Simulation summary

With PET-OMat-S (machine-learned potential), we obtain for RhNi2Cu2Al5 (P4mm) a Voigt–Reuss–Hill shear modulus of 56.37 GPa, a modulus of elasticity (Hill average) of 149.8 GPa, a C$_{11}$ of 178.9 GPa, a C$_{12}$ of 126.1 GPa, a C$_{13}$ of 130.4 GPa and a C$_{33}$ of 178.2 GPa.
With LDA, we obtain for indium sulfide (R$\bar{3}$m) a calculated E$_{gap}$ of 0.78 eV. When In2S3 (I41/amd) is measured, the band gap is 2.12 eV (powder, optical characterisation).